Simulation summary

Q: What does HSE06@PBE give for a sheet of Sb2OTe2 (-0.75% biaxial strain in its plane)?
A: The theoretical lowest direct band-gap energy E_dir is 1.542 eV.

Q: What does DFT-r2SCAN give for a sheet of WMoSeTe3?
A: The theoretical lowest direct band-gap energy E_dir is 1.229 eV.

Experiment gives HfO3Pb (perovskite, Pbam) at ambient pressure a band gap of 3.4 eV (optical measurement).
Q: What does GLLB-SC give for cubic perovskite HfO3Pb (pressure: 6 GPa)?
A: The theoretical lowest direct band-gap energy E_dir is 4.656 eV.

Q: What does HSE03 give for SnC (space group P63mc) (-3% uniaxial strain along [1-100])?
A: The theoretical lowest direct band-gap energy E_dir is 1.505 eV.

Task: estimate the DFT-HSE06 result for Ge2SbGaS5 (space group P3m1).
Answer: theoretical lowest direct band-gap energy E_dir 0.832 eV

Task: estimate the B3LYP+D3(BJ)-ATM result for Ba2NbO6Sc (space group P4/mmm).
Answer: theoretical lowest direct band-gap energy E_dir 2.292 eV

Task: estimate the PBE0 result for Al3BGa5N12Sc3 (space group P31m) ((10-10) biaxial strain, ε = -1%).
Answer: theoretical lowest direct band-gap energy E_dir 4.243 eV

Task: estimate the rev-vdW-DF2 result for ordered Hg0.5Zn0.5Te (space group R3m) ([1-100]–[0001] shear strain: +4.5%) (remark: doubtful: the gap is so narrow that the bands may be crossed or inverted).
Answer: theoretical lowest direct band-gap energy E_dir 0.042 eV

Task: estimate the HSE06@PBE result for a sheet of Sb2STe2 (+0.75% biaxial strain in its plane).
Answer: theoretical lowest direct band-gap energy E_dir 1.204 eV

Q: What does DFT-PBEsol give for Br5CdClCs2Sn (space group Amm2)?
A: The theoretical lowest direct band-gap energy E_dir is 1.527 eV.

Task: estimate the HSE06@PBE result for ordered W0.25Mo0.75S1.75Se0.25 (space group P3m1).
Answer: theoretical lowest direct band-gap energy E_dir 1.835 eV

Q: What does HSE06@PBE give for BaCaHf2O6 (space group I-42m) (at 3 GPa)?
A: The theoretical lowest direct band-gap energy E_dir is 5.993 eV.

Q: What does PW91 give for AlO4Ta (space group P-4m2)?
A: The theoretical lowest direct band-gap energy E_dir is 3.043 eV.

Task: estimate the DFT-HSE06 result for InN3ScY (space group P3m1) (lattice fixed to that of YScGaN3).
Answer: theoretical lowest direct band-gap energy E_dir 3.201 eV

When GaSb (F-43m) is measured, the band gap is 0.73 eV (298 K).
Task: estimate the DFT (LDA) result for zinc-blende GaSb (remark: doubtful: the gap is so narrow that the bands may be crossed or inverted).
Answer: theoretical lowest direct band-gap energy E_dir 0.101 eV

Task: estimate the mBJ result for AlAsO4 (space group P3121).
Answer: theoretical lowest direct band-gap energy E_dir 6.301 eV

Task: estimate the revPBE+D3(BJ) result for ordered Sn0.75Si0.25Se2 (space group P-3m1).
Answer: theoretical lowest direct band-gap energy E_dir 0.731 eV

Task: estimate the revTPSS result for GaIn2O6Sc (space group R3).
Answer: theoretical lowest direct band-gap energy E_dir 2.502 eV

Task: estimate the PBE0 result for CdHg5S6 (space group Pm).
Answer: theoretical lowest direct band-gap energy E_dir 1.205 eV

Task: estimate the PBE+D3(BJ) result for PtS4Sn (space group C2/m) (uniaxial strain ∥ [001]: +3%, transverse dimensions constant).
Answer: theoretical lowest direct band-gap energy E_dir 1.362 eV

Q: What does HSE06@PBE give for a free-standing 2D crystal of MoSTe (ε_biax = +2% in plane)?
A: The theoretical lowest direct band-gap energy E_dir is 1.766 eV.

Task: estimate the GLLB-SC result for Hf3N8Si3 (space group C2) (pressure: 20 GPa).
Answer: theoretical lowest direct band-gap energy E_dir 3.451 eV

Q: What does HSE06@PBE give for GaBP2 (space group P3m1)?
A: The theoretical lowest direct band-gap energy E_dir is 1.847 eV.

Q: What does DFT-HSE06 give for MgSnO2 (space group P4mm)?
A: The theoretical lowest direct band-gap energy E_dir is 2.824 eV.